First-principles data

| Crystal | Symmetry | System | expt. | Functional | Remark | Result |
|---|---|---|---|---|---|---|
| SnN3 | R-3m, rhombohedral | - | - | r2SCAN | without LO-TO splitting | highest optical phonon frequency at Γ 1019 1/cm |
| TiAg2Al | P4mm | - | - | PBEsol | - | lowest zone-centre optic mode frequency (negative when imaginary) 93.67 1/cm; ρ_ph(300 K) in the ab plane 15.83 uOhm cm; e-ph resistivity at 300 K (I ∥ c) 20.35 uOhm cm; electron-phonon coupling constant λ 0.307; electronic mean free path ℓ at 300 K 7.640 nm |
| YIr2Si2 | I4/mmm | - | - | PBEsol | - | ρ_ph(300 K) in the ab plane 24.99 uOhm cm; e-ph resistivity at 300 K (I ∥ c) 11.12 uOhm cm; electron-phonon coupling constant λ 0.318; electronic mean free path ℓ at 300 K 10.28 nm |
| 4H-C | - | - | C (diamond, Fd-3m): band gap = 5.47 eV (300 K) | PBEsol | - | calculated E_gap 4.42 eV |
| GeSiC2 | P-6m2 | -3% uniaxial strain along [1-100], other dimensions held | - | PBE+D3 | doubtful | directionally averaged hole effective mass (harmonic mean) 0.558 m_e |
| Cu | - | biaxial ε_∥ = -2.25%, (001) plane | unstrained Cu (Fm-3m): plasma energy = 8.7 eV (Drude fit with constant interband permittivity), plasma energy = 9.3 eV (bulk, Drude parameter), plasma energy = 8.8 eV (Drude fit to optical data) | PBEsol | - | mean density of states in a window of roughly ±0.2 eV centred on E_F 0.296 states/eV per atom; mean Fermi velocity ⟨v_F⟩ 10.92 10⁵ m/s; direction-averaged Drude plasma frequency 9.156 eV; ω_p (basal plane) 9.137 eV; Drude plasma energy ħω_p along the c axis 9.192 eV; orientation-averaged ρλ product 6.430 10⁻¹⁶ Ω m² |
| CaRu2P2 | I4/mmm, tetragonal | in the CaRu2As2 lattice | - | PBEsol | - | mean density of states in a window of roughly ±0.2 eV centred on E_F 0.275 states/eV per atom |
| Mo2CGe | P-6m2, hexagonal | - | - | PBEsol | - | C13 181.2 GPa; C33 494.4 GPa; C44 202.1 GPa; direction-averaged Drude plasma frequency 4.117 eV; ω_p (basal plane) 3.608 eV; Drude plasma energy ħω_p along the c axis 4.980 eV |
| TiTaW2 | P4mm, tetragonal | - | - | AM05 | - | atomic volume 16.0 Å^3/atom |
| rock-salt SrO | Fm-3m | +1.5% biaxial strain in the (001) plane | unstrained SrO (Fm-3m): volume = 17.19 Å³/atom (298 K, diffraction) | PBEsol | - | atomic volume 17.2 Å^3/atom |
| B1 NbC | - | external pressure of 3 GPa | - | r2SCAN | - | mean density of states in a window of roughly ±0.2 eV centred on E_F 0.349 states/eV per atom; mean Fermi velocity ⟨v_F⟩ 8.518 10⁵ m/s; direction-averaged Drude plasma frequency 7.722 eV; orientation-averaged ρλ product 7.113 10⁻¹⁶ Ω m² |
| TiHfCAs | P3m1, trigonal | - | - | PET-MAD-S 1.6 (machine-learned potential) | - | atomic volume 14.6 Å^3/atom |
| CdSnF6 | R-3, rhombohedral | - | volume = 15.06 Å³/atom (diffraction) | PBEsol | - | atomic volume 15.4 Å^3/atom |
| anti-NiAs-type NbN | - | - | NbN (Fm-3m): plasma energy = 9.15 eV (film, Drude-Lorentz fit to a published dielectric function), plasma energy = 8.89 eV (film, Drude-Lorentz fit to a published dielectric function), plasma energy = 7.17 eV (film, 295 K, Drude-Lorentz fit to published optical spectra) | PBE | - | mean density of states in a window of roughly ±0.2 eV centred on E_F 0.213 states/eV per atom; mean Fermi velocity ⟨v_F⟩ 4.313 10⁵ m/s; direction-averaged Drude plasma frequency 3.212 eV; ω_p (basal plane) 3.009 eV; Drude plasma energy ħω_p along the c axis 3.583 eV; orientation-averaged ρλ product 22.35 10⁻¹⁶ Ω m² |
| ZrMoN2 | P-6m2 | - | - | PBEsol | - | elastic Debye temperature θ_D 610.3 K |
| TiPd2 | I4/mmm, tetragonal | - | - | PBEsol | - | lowest zone-centre optic mode frequency (negative when imaginary) 142.1 1/cm |
| Ruddlesden-Popper Ba2SnO4 | I4/mmm | - | volume = 16.17 Å³/atom (diffraction) | r2SCAN | - | atomic volume 16.5 Å^3/atom |
| GaAl2PSb2 | Cm, monoclinic | - | - | LDA | - | directionally averaged hole effective mass (harmonic mean) 0.180 m_e |
| InN | - | - | electron mobility = 3100 cm²/(V s) (300 K), electron mobility = 3200 cm²/(V s) (wurtzite, 298 K, low doping), electron mobility = 3100 cm²/(V s) (300 K, Hall mobility, relatively pure samples), hole mobility = 30 cm²/(V s) (wurtzite, 300 K) | PBEsol on HSE06 bands + spin-orbit coupling | - | directionally averaged electron mobility at 300 K 4924 cm2/V·s; μ_n (⊥ c, T = 300 K) 5156 cm2/V·s; μ_e along c at 300 K 4462 cm2/V·s; mean electron mobility in the plane of strain at 300 K 5156 cm2/V·s; electron mobility μ_e normal to the strain plane at 300 K 4462 cm2/V·s; directionally averaged hole mobility at 300 K 51.69 cm2/V·s |
| SiGe | Pmma, orthorhombic | biaxial ε_∥ = -0.5%, (001) plane | - | LAK | - | strain energy 0.585 meV atom⁻¹; average in-plane stress (tensile positive) -0.840 GPa |
| InAlN2 | P3m1, trigonal | biaxial ε_∥ = +1.6%, (0001) plane | - | SevenNet-l3i5 (machine-learned potential) | - | atomic volume 13.6 Å^3/atom |
| HfZr3C4 | Pm-3m, cubic | - | - | PBEsol | - | E_f -0.96 eV/atom |
| NaSbF6 | Fm-3m, cubic | external pressure of 1.5 GPa | - | PBE0@PBE | - | calculated E_gap 8.58 eV |
| CdPd | P-6m2 | - | CdPd (P4/mmm): volume = 16.64 Å³/atom (diffraction) | PBEsol | - | atomic volume 16.7 Å^3/atom |